{"formula": "wurtzite GaP", "sg": "P63mc", "case": "-1% biaxial strain in the (0001) plane", "xc": "PBE", "average volume per atom [Å³/atom]": 20.5, "expt.": "unstrained GaP (F-43m): volume 20.24 Å³/atom (diffraction)"}
{"formula": "Li3Hg", "sg": "Pm-3m", "xc": "vdW-DF-cx", "average volume per atom [Å³/atom]": 17.7, "expt.": "Li3Hg (Fm-3m): volume 17.65 Å³/atom (diffraction)"}
{"formula": "Cs2LiInCl6", "sg": "Fm-3m", "xc": "PET-OMat-S (machine-learned potential)", "average volume per atom [Å³/atom]": 28.9, "expt.": "Cs2LiInCl6 (R-3m): volume 28.02 Å³/atom (diffraction)"}
{"formula": "MnFePd3Co3", "sg": "P2/m", "xc": "MACE-MPA-0 (machine-learned potential)", "average volume per atom [Å³/atom]": 13.3}
{"formula": "PbSi4C5", "sg": "R3m", "xc": "PBE+D3", "average volume per atom [Å³/atom]": 11.8}
{"formula": "Na12Au2CuAgO8", "sg": "Amm2", "case": "-1% biaxial strain in the (001) plane", "xc": "PBE", "average volume per atom [Å³/atom]": 18.0}
{"formula": "Ga3NPAs", "sg": "Cm", "xc": "PET-MAD-S 1.6 (machine-learned potential)", "average volume per atom [Å³/atom]": 17.6}
{"formula": "AlN", "sg": "Fm-3m", "xc": "r2SCAN", "average volume per atom [Å³/atom]": 8.2, "expt.": "AlN (P63mc): volume 10.43 Å³/atom (diffraction)"}
{"formula": "hexagonal HfB2", "case": "+1.6% uniaxial strain along [0001]", "xc": "LDA", "average volume per atom [Å³/atom]": 9.6, "expt.": "unstrained HfB2 (P6/mmm): volume 9.90 Å³/atom (diffraction)"}
{"formula": "Cs2LaYZn2Te6", "sg": "C2/m", "xc": "PET-OMat-S (machine-learned potential)", "average volume per atom [Å³/atom]": 39.2}
{"formula": "Ag", "sg": "Fm-3m", "case": "at 3 GPa", "xc": "EAM (force field)", "average volume per atom [Å³/atom]": 16.6, "expt.": "Ag (Fm-3m) at ambient pressure: volume 16.87 Å³/atom (diffraction)"}
{"formula": "Ba2Hf2O5S", "sg": "Pmmm", "case": "at 3 GPa", "xc": "PET-OMat-S (machine-learned potential)", "average volume per atom [Å³/atom]": 16.3}
{"formula": "InGaPAs", "sg": "P3m1", "xc": "PBEsol", "average volume per atom [Å³/atom]": 24.0}
{"formula": "Zr2As3PS12", "sg": "Pm", "xc": "r2SCAN", "average volume per atom [Å³/atom]": 27.0}
{"formula": "EuB6", "sg": "Pm-3m", "xc": "revPBE+U", "average volume per atom [Å³/atom]": 10.6, "expt.": "volume 10.51 Å³/atom (diffraction)"}
{"formula": "ordered HgSe0.25Te0.75", "sg": "R3m", "case": "+1% uniaxial strain along [0001]", "xc": "MACE-MPA-0+D3(BJ) (machine-learned potential)", "average volume per atom [Å³/atom]": 34.1}
{"formula": "PbGe3", "sg": "P-6m2", "xc": "PBEsol", "average volume per atom [Å³/atom]": 27.0}
{"formula": "InGaAlSb3", "sg": "P3m1", "case": "+0.75% uniaxial strain along [1-100]", "xc": "PW91", "average volume per atom [Å³/atom]": 32.7}
{"formula": "B2NP", "sg": "P-6m2", "case": "at 1 GPa", "xc": "PBE+D3(BJ)", "average volume per atom [Å³/atom]": 12.7}
{"formula": "Ag2Ni3Sn2", "sg": "C2/m", "case": "-1.2% biaxial strain in the (001) plane", "xc": "PBEsol", "average volume per atom [Å³/atom]": 16.5}
{"formula": "Ti3PtSi4", "sg": "Pm", "xc": "PBE", "average volume per atom [Å³/atom]": 15.0}
{"formula": "Ga3PAs2", "sg": "P3m1", "xc": "PBEsol", "average volume per atom [Å³/atom]": 21.8}
{"formula": "InGaN2", "sg": "P4/mmm", "xc": "LAK", "average volume per atom [Å³/atom]": 11.5}
{"formula": "Li2P3", "sg": "C2/m", "case": "at 4.5 GPa", "xc": "PBE+D3(BJ)", "average volume per atom [Å³/atom]": 16.4}